First-principles data

Q: What does HSE06 hybrid DFT give for Zn3H2Br4 (Fdd2)?
A: The cell volume per atom is 26.8 Å3/atom.

Task: estimate the r2SCAN+rVV10 result for the (111) surface of Cd2ZnTe3 (P42/mmc).
Answer: specific surface energy 0.18 J/m²

Q: What does HSE06 hybrid DFT give for the thallium yttrium sulfide TlYS2 (R-3m)?
A: The computed smallest valence-to-conduction band separation at the same k-point is 3.26 eV and the computed band-gap energy (incl. SOC) is 1.92 eV.

Q: What does r2SCAN+rVV10 give for Be2SiS4 (P-42m)?
A: The cell volume per atom is 17.4 Å3/atom.

Q: What does r2SCAN+rVV10 give for GeSi2 (P-3m1)?
A: The mass per unit volume is 3.43 g/cm^3, the formation energy ΔEcp relative to the most competing phases is 8 meV/atom and the E_coh per atom is 4.56 eV/atom.

Task: estimate the DFT (PBEsol) result for the scandium zinc aluminum germanide Sc3ZnAl7Ge (Pmmm).
Answer: resistivity of a square wire of width 8 nm at 300 K 25.7 uOhm cm

Q: What does r2SCAN+rVV10 give for Ga5P3Se3 (Pc)?
A: The E_f is -0.59 eV/atom.

Q: What does r2SCAN+rVV10 give for ordered InAs0.25P0.75 (20-23) (P6_3mc)?
A: The specific surface energy is 0.87 J/m².

Task: estimate the r2SCAN meta-GGA result for the strontium vanadium oxide SrV2O6 (C2/m).
Answer: modulus of elasticity in shear 40 GPa and Young's modulus E 93 GPa

Q: What does HSE06 hybrid DFT give for CClF3 (R3m)?
A: The computed E_gap is 8.64 eV.

Task: estimate the r2SCAN+rVV10 result for BeSiB2S6 (C2).
Answer: cell volume per atom 15.8 Å3/atom

Q: What does Slack's formula on r2SCAN+rVV10's elastic constants give for BP (R3m)?
A: The lattice thermal conductivity at 300 K from the Slack model is 203.6 W m⁻¹ K⁻¹.
When BP (cubic, F-43m) is measured, the thermal conductivity is 500 W/(m K) (298 K).

Task: estimate the HSE06 hybrid DFT result for ScHf4Ir3Pt2Sn2Bi2Te (Cm).
Answer: computed E_gap 0.72 eV

Task: estimate the r2SCAN meta-GGA result for Mn5Fe4As2Se5 (C2/m).
Answer: mass per unit volume 6.08 g/cm^3, formation energy ΔEcp relative to the most competing phases 59 meV/atom, E_coh per atom 3.88 eV/atom and DOS at EF 0.17 per eV per atom

Q: What does DFT (PBEsol) give for Ac2Ag3Al5 (P4mm)?
A: The magnetic moment is 0.00 μB per atom.

Q: What does Eliashberg theory (on r2SCAN's linear response, with PBEsol's spin-orbit correction) give for the tantalum niobium carbide Ta3NbC4 (Cmmm)?
A: The Sommerfeld coefficient γ (r2SCAN, SOC-corrected where applicable) is 11.12 mJ/(mol K²), the anisotropic Migdal–Eliashberg critical temperature Tc (r²SCAN, SOC-corrected where applicable) is 11.9 K, the λ is 0.93, the isotropic Eliashberg Tc (r2SCAN, SOC-corrected where applicable) is 11.9 K, the spread of the SC gap Δ(k) over the FS (r2SCAN, incl. any SOC correction) is 25 % and the r2SCAN London penetration depth λL in the clean limit, including any SOC correction is 37 nm.

Q: What does phonons at Γ and the response to a field (r2SCAN+rVV10) give for the gold niobium telluride Au3NbTe4 (P-43m) (temperature: 900, carriers: electrons, doping: 19)?
A: The static permittivity entered in the AMSET transport calculation is 11.1 and the polar phonon effective energy ħω_eff is 11 meV.

Q: What does r2SCAN+DMFT at 600 K with a fixed double counting give for Ti5V2MnFe16Si8 (I4/mmm) (double counting: fixed, bands: r2scan, kelvin: 600)?
A: The relative change in resistivity for a tenfold reduction in the assumed scattering rate is 60 %.

Task: estimate the r2SCAN+rVV10 result for the copper beryllium tin telluride Cu2BeSnTe4 (I-4).
Answer: mass per unit volume 5.96 g/cm^3, formation energy ΔEcp relative to the most competing phases 15 meV/atom and E_coh per atom 3.43 eV/atom

Q: What does AMSET without the carriers' screening of phonons (r2SCAN's bands fitted to HSE06's, with spin-orbit coupling) give for AgAuSiSe3 (P21/c)?
A: The relative contribution of polar optical phonons to electron scattering in the pure crystal at 600 K is 84 %, the thermoelectric power factor (PF) anisotropy ratio, best/worst axis, with electron doping optimised for the best axis (AMSET, T = 600 K) is 157.5, the AMSET power factor at 600 K and optimal electron doping along the most favourable axis is 40.1 μW/(cm K²), the electrical conductivity σ calculated with AMSET for 10¹⁹ cm⁻³ electron doping at 600 K is 13 S/cm and the AMSET carrier mobility at an n-type doping level of 10¹⁹ cm⁻³ and T = 600 K is 8 cm²/Vs.

Q: What does HSE06 hybrid DFT give for BeXeF2 (C222_1)?
A: The computed E_gap is 7.12 eV.

Task: estimate the G₀W₀@r2SCAN (with r2SCAN's spin-orbit coupling added) result for PoS2 (P-3m1).
Answer: computed minimum direct band gap (G0W0+SOC) 0.38 eV and lowest direct bandgap relative to the fundamental bandgap (one-shot GW with spin-orbit interaction) 0.07 eV

Q: What does r2SCAN+U give for Fe3Ge2O8 (P21/c)?
A: The mass per unit volume is 5.03 g/cm^3 and the formation energy ΔEcp relative to the most competing phases is 14 meV/atom.

Q: What does r2SCAN+D4 give for Sb4As2Te3 (C2)?
A: The modulus of elasticity in shear is 24 GPa and the Young's modulus E is 59 GPa.

Q: What does r2SCAN, at 300 K with vibrations give for the zinc selenide ZnSe?
A: The mean atomic volume at T = 300 K (r²SCAN, lattice vibrations included) is 22.93 Å3/atom.
As measured, it has a volume of 22.76 Å³/atom (diffraction).

Task: estimate the r2SCAN meta-GGA result for Mg2BN2Cl (R-3m).
Answer: modulus of elasticity in shear 35 GPa and Young's modulus E 91 GPa

Task: estimate the r2SCAN meta-GGA result for the (111) facet of zirconium sulfide Zr9S (Fddd).
Answer: E_vac − EF 3.53 eV

Q: What does r2SCAN+rVV10 give for the potassium strontium telluride K2SrTe (I4/mmm)?
A: The cell volume per atom is 56.3 Å3/atom.

Task: estimate the r2SCAN meta-GGA result for the thorium iridium sulfide Th6IrS4 (Cmcm).
Answer: average interband ε2 from 800 to 2500 nm 46.9, average 700–1350 nm optical absorption per particle volume for a small spherical nanoparticle in water 4.2 μm² per μm³ and average 400–700 nm optical absorption per particle volume for a small spherical nanoparticle in water 29.4 μm² per μm³

Task: estimate the r2SCAN meta-GGA result for CsKHfMoN4 (P213).
Answer: computed smallest valence-to-conduction band separation at the same k-point 2.28 eV

Task: estimate the r2SCAN+U result for MoO3 (R3c).
Answer: E_f -1.89 eV/atom
As measured, MoO3 (Pnma) has a formation enthalpy of -745.3 kJ/mol (298 K, Kubaschewski thermochemical tables).

Task: estimate the AMSET without the carriers' screening of phonons (r2SCAN's bands fitted to HSE06's, with spin-orbit coupling) result for Ge3SiTe6 (P1).
Answer: relative contribution of polar optical phonons to electron scattering in the pure crystal at 600 K 87 %, thermoelectric power factor (PF) anisotropy ratio, best/worst axis, with electron doping optimised for the best axis (AMSET, T = 600 K) 2.7, AMSET power factor at 600 K and optimal electron doping along the most favourable axis 9.4 μW/(cm K²), electrical conductivity σ calculated with AMSET for 10¹⁹ cm⁻³ electron doping at 600 K 8 S/cm and AMSET carrier mobility at an n-type doping level of 10¹⁹ cm⁻³ and T = 600 K 5 cm²/Vs